ordered MgAl2.5In0.5 (C222)
functional: PBEsol
theoretical Eg: 0.00 eV

Cs2BaCl2Br2 (I4/mmm), on the lattice of Cs2PbCl2Br2
functional: PBEsol
lowest optical phonon frequency at Γ (imaginary shown as negative): -52.31 1/cm
average ε∞: 2.799
n_avg (long-wavelength limit, mean over directions): 1.673
refractive index difference ne − no: 0.041

Ta2O5 (C2/m)
functional: PET-OMAD-S (machine-learned potential)
remark: doubtful: a label or description may not fit the structure that was computed
average volume per atom: 18.2 A^3/atom
experiment: Ta2O5 (Pmmm): volume = 12.73 Å³/atom (diffraction)

In4GaAsSb4 (R3m), at 4.5 GPa
functional: PBEsol
remark: without LO-TO splitting
ω_max(Γ): 228 1/cm

Hg2Zn4S3Se3 (P3m1)
functional: HSE06
remark: without LO-TO splitting
ω_max(Γ): 328 1/cm

HfZr2BC (C2/c)
functional: HSE06
average volume per atom: 16.1 A^3/atom

Sn3Si6C (Imm2), +2% biaxial strain in the (001) plane
functional: PET-OMat-S (machine-learned potential)
lowest optical phonon frequency at Γ (imaginary shown as negative): -77.45 1/cm

RbKCdO2 (I4mm)
functional: revTPSS
remark: doubtful: it includes the strain energy of another functional's geometry
enthalpy of formation: -1.03 eV/atom

BaScCuSe3 (Cmcm)
functional: PBEsol
hole effective mass (harmonic mean over directions): 0.379 mₑ
polycrystalline shear modulus in the Voigt-Reuss-Hill approximation: 32.55 GPa
polycrystalline Young's modulus (Hill): 81.89 GPa
Poisson's ratio (Voigt–Reuss–Hill average): 0.258
speed of sound (longitudinal, polycrystalline): 4.154 km/s

Nb2RuMo2 (I4/mmm)
functional: PET-OMat-S (machine-learned potential)
average volume per atom: 16.4 A^3/atom

Hf2PtSe6 (R-3)
functional: MS-B86bl
hole effective mass (harmonic mean over directions): 0.337 mₑ

TiNbC (R3m)
functional: PET-OMAD-S (machine-learned potential)
average volume per atom: 13.4 A^3/atom

hcp Ru, +2% uniaxial strain along [1-100], other dimensions held
functional: HSE06
theoretical Eg: 0.00 eV
experiment: unstrained Ru (hexagonal, P63/mmc): band gap = 0 eV (a metal, no gap)

Ba2SnOS3 (Immm)
functional: MS-PBEl
electron band mass: 0.34 mₑ

Mg4Cu4AsP3 (I4mm)
functional: r2SCAN
electron band mass: 0.72 mₑ

HfTa2TiN2 (Pm)
functional: r2SCAN+SOC
average volume per atom: 13.4 A^3/atom